LiAlO2 (Pnma), compare: structure by RPBE → volume in RPBE 8.22 Å³ per atom, formation energy in RPBE -2.475 eV per atom [measured: LiAlO2 (P41212): volume = 10.43 Å³/atom (345 K, diffraction), formation enthalpy = -1190 kJ/mol (298 K, Kubaschewski's thermochemical tables)]
rhombohedral ordered K₀.₅Li₀.₅LuO₂ (R3m), compare: mixture by RPBE → volume in RPBE 14.80 Å³ per atom, formation energy in RPBE -2.630 eV per atom
HgWS2 (P-6m2), compare: mixture by RPBE → volume in RPBE 30.82 Å³ per atom, formation energy in RPBE -0.505 eV per atom
orthorhombic InWO₄ (Pnma), compare: mixture by RPBE → volume in RPBE 20.72 Å³ per atom, formation energy in RPBE -1.822 eV per atom
rhombohedral SrAg₄Sb₂ (R3̄m), compare: mixture by RPBE → volume in RPBE 25.09 Å³ per atom, formation energy in RPBE -0.311 eV per atom [measured: volume = 23.19 Å³/atom (295 K, diffraction)]
Mg5Al6O14 (C2/m), compare: mixture by RPBE → volume in RPBE 10.00 Å³ per atom, formation energy in RPBE -2.679 eV per atom
tetragonal Al₄Si₃O₁₂ (I4̄2d), compare: mixture by RPBE → volume in RPBE 9.87 Å³ per atom, formation energy in RPBE -2.661 eV per atom
hexagonal Ni₃InGa₂ (P6/mmm), compare: mixture by RPBE → volume in RPBE 15.81 Å³ per atom, formation energy in RPBE -0.317 eV per atom
orthorhombic Ta₃Al₂ (Cmmm), compare: mixture by RPBE → volume in RPBE 17.45 Å³ per atom, formation energy in RPBE -0.230 eV per atom
tetragonal Cu₁₁CoIn₄S₁₆ (P4̄m2), compare: mixture by RPBE → volume in RPBE 20.40 Å³ per atom, formation energy in RPBE -0.308 eV per atom, largest moment on an atom in RPBE 1.96 μB
orthorhombic LiSi₇B₆ (Cmce), compare: mixture by RPBE → volume in RPBE 14.16 Å³ per atom, formation energy in RPBE -0.062 eV per atom
hexagonal CaCu₂Al (P6₃/mmc), compare: mixture by RPBE → volume in RPBE 20.31 Å³ per atom, formation energy in RPBE -0.266 eV per atom
Pb4Bi2Te (R-3m), compare: mixture by RPBE → volume in RPBE 37.56 Å³ per atom, formation energy in RPBE -0.066 eV per atom
hexagonal LiMg₃Ti₂B₁₂ (P6mm), compare: mixture by RPBE → volume in RPBE 9.39 Å³ per atom, formation energy in RPBE -0.400 eV per atom
cubic SmPd₂Bi (Fm3̄m), compare: mixture by RPBE (remark: 4f levels left out) → volume in RPBE 22.24 Å³ per atom, formation energy in RPBE -0.709 eV per atom